Calculated properties

Crystal, Space group, Case, experiment, Functional, Remark, Result
monoclinic NbF2Cl2, "P2/c, No. 13", external pressure of 4.5 GPa, -, r²SCAN+D3(BJ), -, volume 17.1 Å³ per atom
monoclinic In5N2PAs2, "Cm, No. 8", -, -, HSE, -, formation energy -0.03 eV per atom
tetragonal Na2HgO2, "I4/mmm, No. 139", -1.5% [100] uniaxial strain, -, PBEsol+D3, -, theoretical band gap 1.54 eV
Ta9Sn2Pb, C2/m, "-3.6% biaxial strain in the (100) plane, other dimensions held", -, r²SCAN, without LO-TO splitting, highest zone-center phonon frequency 243 cm⁻¹
MoIr, Amm2, -, -, r²SCAN, -, density 16.12 g/cm³; mean distance to the nearest neighbour 2.701 Å; lattice constant a 3.895 Å; lattice constant b 7.763 Å; lattice constant c 7.852 Å; mean distance from the Ir site to its 12 nearest neighbours 2.758 Å
tetragonal Hf2Ge, "I4/mcm, No. 140", -1% equibiaxial strain in (001), -, PET-OMat-S (machine-learned potential), without LO-TO splitting, highest zone-center phonon frequency 245 cm⁻¹
TaMo7, I4/mmm, -, -, r²SCAN, -, volume 15.9 Å³ per atom
Zr4SnGe, Imma, -, -, GGA-PBEsol, -, lowest optical phonon at the zone centre (negative if imaginary) 70.97 cm⁻¹
trigonal TiVBr6, "P-31m, No. 162", -, -, HSE06+D3(BJ), -, formation energy -1.54 eV per atom
cinnabar-type HgSe, "P3221, No. 154", "(11-20) in-plane biaxial strain of +3%, no out-of-plane cell relaxation", "unstrained HgSe (F-43m): highest zone-centre phonon = 133 cm⁻¹ (90 K, Raman scattering)", HSE06+D3(BJ), without LO-TO splitting, highest zone-center phonon frequency 229 cm⁻¹
Ca2SSe, R3m, on the lattice of Sr2SSe, -, DD-PBE0, -, theoretical smallest direct gap 3.602 eV
C15 MgZn2, Fd-3m, -, "MgZn2 (phase not stated): band gap = 0 eV (metallic, no gap)", HSE, -, theoretical band gap 0.00 eV
monoclinic BaGaNbO5, "C2/c, No. 15", -, -, r²SCAN, -, mean distance from Nb to its 6 nearest neighbours 1.992 Å
monoclinic Pt3TeS5, "Cm, No. 8", +3% [010] uniaxial strain, -, HSE06+D3(BJ), -, volume 18.4 Å³ per atom
trigonal ordered In0.5Ga0.5As0.75Sb0.25, "P3m1, No. 156", +0.5% equibiaxial strain in (0001), -, r²SCAN, -, lattice constant a 4.250 Å; lattice constant c 14.02 Å; density 5.420 g/cm³; mean distance to the nearest neighbour 2.558 Å; shortest distance from As to its first shell of neighbours 2.472 Å; longest distance from As to its first shell of neighbours 2.633 Å
rhombohedral AlB4P3As2, "R3m, No. 160", external pressure of 1.5 GPa, -, r²SCAN, -, change in volume -1.113 %